{"compound": "ZrTi3Ge4Si4", "space_group": "C2", "system": "-0.5% uniaxial strain along [001]", "method": "PBEsol", "atomic volume [Å3/atom]": 15.2}
{"compound": "Mo2 W1", "space_group": "P-3m1", "method": "EAM (force field)", "atomic volume [Å3/atom]": 15.8}
{"compound": "Janus SnSSe", "space_group": "P3m1", "method": "optB88-vdW", "atomic volume [Å3/atom]": 25.5}
{"compound": "tetragonal ZrOS", "space_group": "P4/nmm", "method": "PBEsol", "atomic volume [Å3/atom]": 13.4, "measured": "ZrOS (P213): volume 15.40 Å³/atom (diffraction)"}
{"compound": "Li2 O6 Sn1 W1", "space_group": "R3", "method": "r2SCAN", "atomic volume [Å3/atom]": 10.4}
{"compound": "ordered Ge0.5Si0.5O2", "space_group": "P2_1/c", "system": "+1.5% uniaxial strain along [001]", "method": "PET-MAD-S 1.6+D3(BJ) (machine-learned potential)", "atomic volume [Å3/atom]": 8.5}
{"compound": "Zn2Sn2P3As", "space_group": "C2", "system": "+1% biaxial strain in the (010) plane", "method": "PBEsol", "atomic volume [Å3/atom]": 23.1}
{"compound": "H1 Na1 O4 Te1", "space_group": "P2_1/c", "method": "PBE", "atomic volume [Å3/atom]": 14.9}
{"compound": "C1 Hf1 N1 W1", "space_group": "P3m1", "method": "PBE", "atomic volume [Å3/atom]": 11.3}
{"compound": "ordered SnPb2Se1.5Te1.5", "space_group": "Cm", "method": "MACE-MPA-0 (machine-learned potential)", "atomic volume [Å3/atom]": 32.3}
{"compound": "ordered NiSi0.25Ge0.75", "space_group": "Pm", "system": "+2% uniaxial strain along [010]", "method": "PBE", "atomic volume [Å3/atom]": 13.5}
{"compound": "Mo3 Sb7", "space_group": "Im-3m", "method": "PBEsol", "atomic volume [Å3/atom]": 21.7}